DFT results

r2SCAN+U+rVV10 gives Ca3Fe2O5Cl2 [I4/mmm] a rate of change of the band gap with pressure of -5.2 meV/GPa, a calculated dE_g/d ln V of 0.39 eV, a calculated volume deformation potential of the minimum direct band gap of 0.23 eV, a logarithmic volume derivative of the magnetic moment of 0.06 and a modulus of hydrostatic compression of 74.7 GPa.

r2SCAN+U gives Sr3CoSb2O9 [C2/m] a rate of change of the band gap with pressure of 14.9 meV/GPa, a calculated dE_g/d ln V of -2.19 eV, a calculated volume deformation potential of the minimum direct band gap of -2.17 eV, a logarithmic volume derivative of the magnetic moment of 0.02 and a modulus of hydrostatic compression of 147 GPa.

r2SCAN+rVV10 gives C11H10O5 [P21] a rate of change of the band gap with pressure of -62.8 meV/GPa, a calculated dE_g/d ln V of 0.97 eV, a calculated volume deformation potential of the minimum direct band gap of 0.90 eV and a modulus of hydrostatic compression of 15.5 GPa.

r2SCAN+U predicts that Hg₂Ni₂OF₆ [Fd3̄m] has a rate of change of the band gap with pressure of 10.9 meV/GPa, a calculated dE_g/d ln V of -1.29 eV, a calculated volume deformation potential of the minimum direct band gap of -1.29 eV, a logarithmic volume derivative of the magnetic moment of 0.02 and a modulus of hydrostatic compression of 118 GPa.

r²SCAN predicts that Na₁₀EuSn₁₂ [I4̄3m] has a rate of change of the band gap with pressure of 13.1 meV/GPa, a calculated dE_g/d ln V of -0.31 eV, a calculated volume deformation potential of the minimum direct band gap of -0.31 eV, a logarithmic volume derivative of the magnetic moment of -0.01 and a modulus of hydrostatic compression of 23.5 GPa.

r²SCAN gives La₂OSeF₂ [R3̄m] a rate of change of the band gap with pressure of 27.7 meV/GPa, a calculated dE_g/d ln V of -2.70 eV, a calculated volume deformation potential of the minimum direct band gap of -3.60 eV and a modulus of hydrostatic compression of 97.3 GPa.

r2SCAN+U gives Fe2GeO5 [Cmcm] a rate of change of the band gap with pressure of 4.5 meV/GPa, a calculated dE_g/d ln V of -0.89 eV, a calculated volume deformation potential of the minimum direct band gap of -0.46 eV, a logarithmic volume derivative of the magnetic moment of 0.10 and a modulus of hydrostatic compression of 196 GPa.

r²SCAN predicts that BaCu₃InS₄ [Ama2] has a rate of change of the band gap with pressure of 42.4 meV/GPa, a calculated dE_g/d ln V of -2.48 eV, a calculated volume deformation potential of the minimum direct band gap of -1.74 eV and a modulus of hydrostatic compression of 58.6 GPa.

r2SCAN+rVV10 predicts that BiCdO₂Cl [P2₁/m] has a rate of change of the band gap with pressure of 45.4 meV/GPa, a calculated dE_g/d ln V of -2.36 eV, a calculated volume deformation potential of the minimum direct band gap of -1.56 eV and a modulus of hydrostatic compression of 52.0 GPa.

r2SCAN+U gives Ag₂MnF₅ [C2/c] a rate of change of the band gap with pressure of -25.4 meV/GPa, a calculated dE_g/d ln V of 1.41 eV, a calculated volume deformation potential of the minimum direct band gap of 1.04 eV, a logarithmic volume derivative of the magnetic moment of 0.09 and a modulus of hydrostatic compression of 55.4 GPa.

r²SCAN predicts that La₂ScCrS₆ [P2₁/c] has a rate of change of the band gap with pressure of 7.6 meV/GPa, a calculated dE_g/d ln V of -0.62 eV, a calculated volume deformation potential of the minimum direct band gap of -0.62 eV, a logarithmic volume derivative of the magnetic moment of 0.32 and a modulus of hydrostatic compression of 82.3 GPa.

r²SCAN gives ordered Zr₀.₅Ti₀.₅O₂ [P2₁2₁2] a rate of change of the band gap with pressure of 21.7 meV/GPa, a calculated dE_g/d ln V of -4.51 eV, a calculated volume deformation potential of the minimum direct band gap of -4.51 eV and a modulus of hydrostatic compression of 208 GPa. Measurements on Zr0.5Ti0.5O2 (columbite-type (alpha-PbO2), disordered cations, Pbcn) find a bulk modulus of 144 GPa (ceramic, 300 K, high-pressure x-ray diffraction).

r2SCAN+rVV10 gives C₅H₄O₃ [P2₁/c] a rate of change of the band gap with pressure of -117 meV/GPa, a calculated dE_g/d ln V of 1.62 eV, a calculated volume deformation potential of the minimum direct band gap of 1.41 eV and a modulus of hydrostatic compression of 13.9 GPa.

r2SCAN+rVV10 gives C₁₃H₁₀CdFNO₅ [P1̄] a rate of change of the band gap with pressure of -132 meV/GPa, a calculated dE_g/d ln V of 1.74 eV, a calculated volume deformation potential of the minimum direct band gap of 1.69 eV and a modulus of hydrostatic compression of 13.2 GPa.

r²SCAN gives Eu₃(BO₃)₂ [C2/c] a rate of change of the band gap with pressure of 18.9 meV/GPa, a calculated dE_g/d ln V of -1.42 eV, a calculated volume deformation potential of the minimum direct band gap of -1.42 eV, a logarithmic volume derivative of the magnetic moment of 0.01 and a modulus of hydrostatic compression of 74.9 GPa.

r2SCAN+rVV10 gives AgZnInTe₃ [Cm] a rate of change of the band gap with pressure of 63.8 meV/GPa, a calculated dE_g/d ln V of -2.97 eV, a calculated volume deformation potential of the minimum direct band gap of -2.97 eV and a modulus of hydrostatic compression of 46.6 GPa.

r²SCAN predicts that MoB2O6 [Ibam] has a rate of change of the band gap with pressure of -9.7 meV/GPa, a calculated dE_g/d ln V of 0.59 eV, a calculated volume deformation potential of the minimum direct band gap of 0.55 eV and a modulus of hydrostatic compression of 60.9 GPa.

r2SCAN+U predicts that CoAl3O6 [R3] has a rate of change of the band gap with pressure of 10.7 meV/GPa, a calculated dE_g/d ln V of -2.77 eV, a calculated volume deformation potential of the minimum direct band gap of -2.84 eV and a modulus of hydrostatic compression of 259 GPa.

r²SCAN gives Ba₃Al₂(HPO₃)₆ [R3̄] a rate of change of the band gap with pressure of -14.3 meV/GPa, a calculated dE_g/d ln V of 0.96 eV, a calculated volume deformation potential of the minimum direct band gap of -0.03 eV and a modulus of hydrostatic compression of 66.9 GPa.

r²SCAN predicts that KCdZn₂(BO₃)₂F [P3̄1c] has a rate of change of the band gap with pressure of 44.0 meV/GPa, a calculated dE_g/d ln V of -3.59 eV, a calculated volume deformation potential of the minimum direct band gap of -2.36 eV and a modulus of hydrostatic compression of 81.7 GPa.

r2SCAN+U+rVV10 gives MgMn₅FeO₁₂ [P1] a rate of change of the band gap with pressure of -11.0 meV/GPa, a calculated dE_g/d ln V of 0.73 eV, a logarithmic volume derivative of the magnetic moment of 0.14 and a modulus of hydrostatic compression of 65.8 GPa.

r²SCAN gives Sr2LaBiO6 [C2/m] a rate of change of the band gap with pressure of 43.5 meV/GPa, a calculated dE_g/d ln V of -5.06 eV, a calculated volume deformation potential of the minimum direct band gap of -6.42 eV and a modulus of hydrostatic compression of 116 GPa.

r2SCAN+rVV10 predicts that EuHI [P4/nmm] has a rate of change of the band gap with pressure of -81.6 meV/GPa, a calculated dE_g/d ln V of 1.39 eV, a calculated volume deformation potential of the minimum direct band gap of 0.92 eV, a logarithmic volume derivative of the magnetic moment of 0.00 and a modulus of hydrostatic compression of 17.1 GPa.

r2SCAN+rVV10 predicts that Bi₂S₆O₂₁ [P1̄] has a rate of change of the band gap with pressure of 73.6 meV/GPa, a calculated dE_g/d ln V of -2.54 eV, a calculated volume deformation potential of the minimum direct band gap of -2.62 eV and a modulus of hydrostatic compression of 34.5 GPa.